compound & space group & system & theory & remark & calculated band gap [eV] & experimental value \\
\hline
1T-HfSe$_2$ & - & - & GW (G0W0@PBE) & - & 1.06 & band gap = 1.13 eV (1T octahedral layered) \\
MgTe & P6$_3$/mmc, hexagonal & at 6 GPa & GW (G0W0@PBE) & - & 1.70 & MgTe (phase not stated) at ambient pressure: band gap = 3.49 eV \\
NbSTe & P$\bar{6}$m2, hexagonal & - & PBE+D3(BJ) & - & 0.00 & - \\
PdPtGeSi & Pm & +1.5% biaxial strain in the (001) plane & rVV10 & - & 0.00 & - \\
HfMn$_4$Al$_8$ & I4/mmm, tetragonal & - & PBE & - & 0.00 & - \\
Bi2MoO6 & Cmce & at 4 GPa & HSE06@PBE & doubtful: the step to a band edge, which was taken from another method's bands, may not hold here & 0.62 & Bi2MoO6 (orthorhombic Aurivillius (gamma), Pca21) at ambient pressure: band gap = 2.48 eV (powder, UV-vis diffuse reflectance) \\
AlN & Fm-3m & -3% biaxial strain in the (001) plane & GW (G0W0@LDA) & - & 5.82 & unstrained AlN (wurtzite, P63mc): band gap = 6.02 eV (298 K) \\
Pb$_3$HgSnS$_5$ & I4mm, tetragonal & - & TPSS & - & 0.00 & - \\
CdHgBeTe3 & P3m1 & +1.5% uniaxial strain along [1-100], other dimensions held & TPSS & - & 0.50 & - \\
lisitsynite (KBSi$_2$O$_6$) & - & - & HSE06@PBE & - & 7.38 & - \\
HfZrNb$_2$Si$_4$ & Pmmm, orthorhombic & at 3 GPa & PBE & - & 0.00 & - \\
SnSi4C5 & P3m1 & - & r²SCAN & - & 0.99 & - \\